{"compound": "BiNbSbSe₆", "space_group": "P2₁/m", "method": "r2SCAN+rVV10", "calculated lowest direct bandgap [eV]": 0.15}
{"compound": "YThAu2InSn", "space_group": "P-4m2", "method": "HSE", "calculated lowest direct bandgap [eV]": 0.37}
{"compound": "Ba₂V₃(PF₆)F₁₈", "space_group": "R3", "system": "non-spin-polarized", "method": "HSE", "calculated lowest direct bandgap [eV]": 5.05, "theoretical density [g/cm3]": 1.78}
{"compound": "AlRuVO₅", "space_group": "Cc", "method": "r2SCAN+U", "calculated lowest direct bandgap [eV]": 0.12}
{"compound": "La₂WO₅(O₂)", "space_group": "C2/c", "method": "r2SCAN+rVV10", "calculated lowest direct bandgap [eV]": 3.04}
{"compound": "HfO(C₂O₄)", "space_group": "R3̄m", "method": "r2SCAN+rVV10", "calculated lowest direct bandgap [eV]": 2.66}
{"compound": "BeMoN₂", "space_group": "P6₃mc", "method": "HSE", "calculated lowest direct bandgap [eV]": 1.91}
{"compound": "RbBaAs", "space_group": "F-43m", "method": "HSE", "calculated lowest direct bandgap [eV]": 1.83}
{"compound": "CoGeMo₂Se₆", "space_group": "P2₁/c", "method": "r2SCAN+rVV10", "calculated lowest direct bandgap [eV]": 0.39}
{"compound": "Au₃TaSe₄", "space_group": "P4̄3m", "method": "HSE", "calculated lowest direct bandgap [eV]": 1.76, "calculated E_gap with SO coupling [eV]": 1.29}
{"compound": "CmPS₃", "space_group": "P2₁/m", "method": "HSE06+D3", "calculated lowest direct bandgap [eV]": 2.06, "theoretical density [g/cm3]": 6.50}
{"compound": "AlSnF₇", "space_group": "Imma", "method": "HSE", "calculated lowest direct bandgap [eV]": 7.41}
{"compound": "MgRu₂Se₅", "space_group": "Pca2₁", "method": "r2SCAN+rVV10", "calculated lowest direct bandgap [eV]": 0.91}
{"compound": "YPdRuO₅", "space_group": "Pnnm", "method": "r²SCAN", "calculated lowest direct bandgap [eV]": 0.16}
{"compound": "Ca2PtGeP4", "space_group": "C2/c", "method": "r²SCAN", "calculated lowest direct bandgap [eV]": 0.80}
{"compound": "ScIn₃O₆", "space_group": "P2/c", "method": "r²SCAN", "calculated lowest direct bandgap [eV]": 2.40}
{"compound": "SrCaSc2O5", "space_group": "P21", "method": "r²SCAN", "calculated lowest direct bandgap [eV]": 3.59}
{"compound": "chalcopyrite lithium gallium ditelluride", "method": "HSE", "calculated lowest direct bandgap [eV]": 2.58, "calculated E_gap with SO coupling [eV]": 2.22, "theoretical density [g/cm3]": 4.58, "energy relative to the most stable decomposition products [meV/atom]": -36, "experiment": "band gap = 2.31 eV (chalcopyrite), band gap = 2.41 eV"}
{"compound": "Hf₂SnO₅", "space_group": "Pnma", "method": "r2SCAN+rVV10", "calculated lowest direct bandgap [eV]": 2.45}
{"compound": "germanium(II) selenide", "space_group": "Pmn2₁", "method": "HSE", "calculated lowest direct bandgap [eV]": 0.89, "calculated E_gap with SO coupling [eV]": 0.78, "experiment": "GeSe (Pnma): smallest direct gap = 1.15 eV (single crystal, room-temperature absorption); GeSe (orthorhombic): band gap = 1.2 eV (approximate value)"}
{"compound": "Cu₅AlO₄", "space_group": "R3̄m", "method": "r²SCAN", "calculated lowest direct bandgap [eV]": 0.09}
{"compound": "BaCa3TiAs4", "space_group": "P-43n", "method": "HSE", "calculated lowest direct bandgap [eV]": 1.89, "calculated E_gap with SO coupling [eV]": 1.84}
{"compound": "Ho₂CuO₄", "space_group": "Cmce", "method": "HSE", "remark": "4f levels left out", "calculated lowest direct bandgap [eV]": 3.45}
{"compound": "Sr₂AlSbO₅", "space_group": "P2₁2₁2₁", "method": "r²SCAN", "calculated lowest direct bandgap [eV]": 2.39}